Calculated properties

| Formula | Symmetry | Theory | Formation energy from the elements [eV/atom] | experiment |
|---|---|---|---|---|
| chalcopyrite cadmium germanium diarsenide | - | vdW-DF3-opt2 | -0.06 | formation enthalpy -64.8 kJ/mol |
| beta-Ge3N4 | P63/m | HSE06 | -0.09 | Ge3N4 (phase not stated): formation enthalpy -65.3 kJ/mol, or -0.0967 eV/atom (298 K) |
| Li₂ZnGe | F4̄3m | HSE06+D3 | -0.45 | - |
| lithium aluminium oxide (LiAlO₂) | P4₁2₁2 | r2SCAN0 | -3.01 | formation enthalpy -1190 kJ/mol, or -3.08 eV/atom (298 K, Kubaschewski's thermochemical tables) |
| Cs2AgBiCl6 double perovskite | Fm-3m | PBE | -1.39 | - |
| rock-salt thorium nitride | - | MS2 | -1.58 | formation enthalpy -379 kJ/mol (298.15 K, derived from the decomposition pressure of Th3N4) |
| Sr₂InNbO₆ | P2₁/c | HSE06 | -2.70 | - |
| Heusler Co₂FeGe | Fm3̄m | PBEsol | -0.18 | formation enthalpy -46 kJ/mol (give or take 0.022, at 298 K, by direct synthesis calorimetry) |
| Th3P4-type La₃S₄ | - | SCAN | -2.47 | formation enthalpy -2.48 eV/atom (298 K) |
| EuIr₂Si₂ | I4/mmm | vdW-DF3-opt2 | -0.98 | - |
| TbB2 | P6/mmm | rev-vdW-DF2 | -0.59 | - |
| tarapacaite (dipotassium chromate) | - | B3LYP | -2.07 | formation enthalpy -1382.8 kJ/mol (298 K) |
| Co₂Al₅ | P6₃/mmc | LAK | -0.28 | formation enthalpy -70 kcal/mol (hexagonal) |
| AuCu3-type TmPt₃ | - | B3LYP | -1.25 | formation enthalpy -364.4 kJ/mol (powder, direct synthesis calorimetry) |
| sursassite (Mn₂Al₃Si₃O₁₁(OH)₃) | - | revPBE | -2.15 | - |
| Ba₃Dy₂P₄S₁₆ | Pbcn | BEEF-vdW | -1.23 | - |
| cerium tetraboride (CeB₄) | P4/mbm | r2SCAN0 | -0.67 | - |
| BiVO2(SeO3)2 | P21/c | r2SCAN+D4 | -1.47 | - |
| aluminium triiodide (AlI₃) | P2₁/c | HSEsol | -0.75 | formation enthalpy -310 kJ/mol (298 K) |
| B2 YAu | Pm-3m | rev-vdW-DF2 | -0.91 | - |
| rock-salt LaN | Fm-3m | optB86b-vdW | -1.48 | formation enthalpy -299.2 kJ/mol (cubic, 298 K) |
| Th2Se5 | Pbcn | r2SCAN+rVV10, corrected for spin-orbit coupling | -1.79 | - |
| γ-copper monobromide | - | HSE06 | -0.51 | formation enthalpy -105 kJ/mol (cubic) |
| β-palladium monohydride | - | BEEF-vdW | 0.05 | - |
| NaAl11O17 | P63/mmc | r2SCANh | -3.26 | - |
| NaCl-type cerium(III) nitride | - | r2SCAN+D3 | -1.73 | formation enthalpy -340.2 kJ/mol |
| Nb₅Ga₃ | I4/mcm | vdW-DF3-opt2 | -0.33 | formation enthalpy -212 kJ/mol (powder, high-temperature direct synthesis calorimetry) |
| RbSb | P2₁2₁2₁ | BEEF-vdW | -0.46 | formation enthalpy -100 kJ/mol, or -0.5182 eV/atom (298.15 K, National Bureau of Standards selected value) |
| LuNiSi₃ | Cmmm | r2SCAN+D3 | -0.71 | - |
| CuHg(SeO₃)₂ | P2₁/c | MS2 | -0.71 | - |
| NaCeP₂Se₆ | P2₁/c | vdW-DF3-opt2 | -0.73 | - |
| tantalum(IV) chloride (TaCl₄) | C2/m | r2SCAN+rVV10 | -1.63 | formation enthalpy -705 kJ/mol (monoclinic, 298 K) |